Computed values

crystal & symmetry & case & method & remark & result & lab value \\
\hline
tetragonal ordered Ga$_{0.25}$Al$_{0.75}$N & P-4m2 & (100) plane strained biaxially by +1% & HSE06 & - & calculated E$_g$ (direct) 4.521 eV & Ga0.25Al0.75N (alloy, wurtzite, P63mc): band gap 5.25 eV (film, 300 K, deep-UV photoluminescence) \\
hexagonal Mg-Sc-Cu compound MgScCu$_2$ & P6$_3$/mmc & - & PET-OMat-S (machine-learned potential) & - & atomic volume 17 Å³ per atom & - \\
trigonal strontium magnesium nitride SrMg$_2$N$_2$ & P-3m1 & - & HSEsol & - & calculated band gap 2.9 eV & - \\
MgMo2Se4 & Fd-3m & - & LDA & not the ground state & density of electronic states g(E) within roughly 0.4 eV on either side of the Fermi level 0.582 states/eV per atom; spin polarization around the Fermi energy 18.94 %; maximum atom-resolved spin moment 2.300 μB & - \\
KTaO3 & Pm-3m & +0.75% biaxial strain in the (110) plane & PBEsol & without LO-TO splitting & highest Γ-point phonon frequency 530 1/cm & unstrained KTaO3 (cubic perovskite, Pm-3m): highest zone-centre phonon 838 cm⁻¹ (295 K, infrared reflectance) \\
zinc-blende HgSe & F-43m & -2% biaxial strain in the (110) plane & SCAN & - & strain energy 5.418 meV per atom; mean in-plane stress (negative in compression) -1.482 GPa & - \\
monoclinic MgZnSeTe & Cc & - & r²SCAN+D3(BJ)+SOC & - & calculated band gap 2.3 eV & - \\
RbTaSBr4 & C2 & - & rVV10 & - & G$_{Hill}$ 7.83 GPa; Hill Young's modulus E$_H$ 20.19 GPa; ν$_H$ 0.290; longitudinal wave velocity of the polycrystalline aggregate 2.362 km/s; polycrystalline transverse sound velocity 1.285 km/s & - \\
orthorhombic W-Ru-Cu compound WRuCu$_2$ & Ama2 & - & AM05 & doubtful: it includes the strain energy of another functional's geometry & formation energy from the elements 0.2 eV/atom & - \\
tetragonal Zr-Ti-Cu-Cd compound ZrTi$_2$CuCd$_2$ & I4/mmm & - & AM05 & - & magnetic moment 0.1 μB/atom & - \\
tetragonal scandium potassium fluoride ScKF$_4$ & P4/mmm & - & HSE06+BSE & - & binding energy of the lowest zero-momentum exciton 2.391 eV; energy of the lowest optically active exciton 5.957 eV; n at 589 nm including e–h interaction 1.581 & - \\
tetragonal SiC & P4$_2$/mnm & -3% strain applied along the [100] axis & PBEsol & - & wavenumber of the lowest-lying optical phonon at the Brillouin zone centre (negative if imaginary) 137.5 1/cm; lattice thermal conductivity (κ$_{xx}$ + κ$_{yy}$ + κ$_{zz}$)/3 at 300 K 408.1 W m-1 K-1; κ$_L$ perpendicular to c at 300 K 350.1 W m-1 K-1; c-axis κ$_{lat}$ at 300 K 523.9 W m-1 K-1; average lattice thermal conductivity of the isotopically pure crystal at 300 K 447.6 W m-1 K-1 & SiC (6H, P63mc): thermal conductivity 4.9 W/(cm K), or 490 W/(m K) (single crystal, in the basal plane, 300 K, n-type, N impurity 1e17 per cm3, longitudinal heat flow); unstrained SiC (4H, P63mc): thermal conductivity 345 W/(m K) (single crystal, along c, 300 K, semi-insulating); unstrained SiC (phase not stated): thermal conductivity 4.9 W/(cm K) (approximate) \\
tetragonal Mg-Ti-Rh compound MgTi$_2$Rh$_3$ & P4/mmm & - & PBEsol & - & wavenumber of the lowest-lying optical phonon at the Brillouin zone centre (negative if imaginary) 102.2 1/cm; phonon-limited in-plane resistivity ρ$_{ab}$ at 300 K 34.67 micro-ohm cm; phonon-limited resistivity along the c axis at 300 K 110.1 micro-ohm cm; electron-phonon coupling strength λ 0.560; electronic mean free path ℓ at 300 K 6.213 nm & - \\
monoclinic InAlGaP$_2$Sb & Cm & - & PBEsol & - & bulk modulus 63 GPa & - \\
orthorhombic Sr-Zn compound Sr$_3$Zn$_4$ & Immm & - & PBEsol & - & atomic volume 28 Å³ per atom & - \\
hexagonal Zr$_2$N$_2$Se & P6$_3$/mmc & 4 GPa & mBJ & - & calculated E$_g$ (direct) 2.170 eV & - \\
monoclinic potassium gallium selenide KGaSe$_2$ & C2/c & (001) plane strained biaxially by +1.6% & PET-OMAD-S (machine-learned potential) & - & strain energy 1.114 meV per atom; mean in-plane stress (negative in compression) 0.375 GPa & - \\
trigonal cesium zinc indium fluoride CsZnInF$_6$ & P312 & - & PBEsol & - & atomic volume 19 Å³ per atom & - \\
TiPtNiZn & I-4m2 & -1.5% uniaxial strain along [100] & HSE06 & - & atomic volume 14 Å³ per atom & - \\
monoclinic Ta-Al compound Ta$_2$Al$_3$ & C2/m & - & r2SCAN & - & atomic volume 16 Å³ per atom & - \\
trigonal Zr$_3$S$_4$Te$_2$ & P3m1 & (0001) plane strained biaxially by -3% & LDA & - & density of electronic states g(E) within roughly 0.2 eV on either side of the Fermi level 0.288 states/eV per atom & - \\
tetragonal tantalum aluminum germanide Ta$_4$AlGe & I422 & - & PET-OMAD-S (machine-learned potential) & - & single-crystal elastic constant C44 112.2 GPa; ν$_H$ 0.286; longitudinal wave velocity of the polycrystalline aggregate 4.729 km/s; polycrystalline transverse sound velocity 2.587 km/s; elastic-constant Debye temperature T$_D$ 336.7 K & - \\
triclinic NBrCl & P-1 & (100) plane strained biaxially by +0.8% & G0W0+BSE & - & binding energy of the lowest zero-momentum exciton 1.868 eV; energy of the lowest optically active exciton 4.215 eV; n at 589 nm including e–h interaction 1.926 & - \\
trigonal BaPbSO$_6$ & P312 & - & HISS+SOC & - & bulk modulus 111 GPa & - \\